InCuHf$_2$ (I4/mmm)
functional: r2SCAN+rVV10
calculated E$_g$: 0.00 eV

ordered Mg$_{0.5}$Zn$_{0.5}$O (I4$_1$/amd)
functional: HSEsol
calculated E$_g$: 3.63 eV
measured: Mg0.5Zn0.5O (alloy, P63mc): band gap 4.5 eV (film)